Calculations on Bi1 I6 Li2 Y1 in P2$_{1}$/m with r²SCAN+D4 yield a calculated energy band gap of 1.24 eV.
Calculations on Fe1 Hf1 Sb1 in Pnma with GGA-PBE yield a formation energy from the elements of -0.33 eV atom⁻¹.
Calculations on Br3 Nb1 Rb1 in P6$_{3}$/mmc with r²SCAN yield a V/N of 31.1 Å³ per atom.
Calculations on Bi1 Cd1 I1 O2 in Amm2 with HSE yield a calculated minimum direct energy gap of 2.84 eV. Measurements on Bi1 Cd1 I1 O2 (alloy, I4/mmm) find a band gap of 2.52 eV (nanostructure, optical absorption edge).
With diffusion Monte Carlo on cohesion (with LDA's fixed nodes, against r²SCAN+rVV10), we obtain for Ba2 Be1 P2 in Ibam a diffusion Monte Carlo correction to the cohesive energy of -0.36 eV atom⁻¹.
Calculations on Au2 Lu1 Sc1 in Fm-3m with GGA-PBE yield a net spin moment of 0.00 μB per atom.
With GGA-PBE, we obtain for rock salt HoSe a formation energy from the elements of -1.72 eV atom⁻¹.
Calculations on PbO2 in Fm-3m with GGA-PBE yield a calculated density of 10.05 g cm⁻³, an E$_{hull}$ (compound itself excluded from the hull) of 110 meV atom⁻¹, a cohesive energy per atom of 3.75 eV atom⁻¹ and a density of states at the Fermi energy of 0.20 per eV per atom. As measured, PbO2 (P42/mnm) has a cohesive energy of 970.7 kJ/mol (standard enthalpy of atomisation at 298 K). As measured, PbO2 (β, P42/mnm) has a density of 9.375 g/cm³ (single crystal).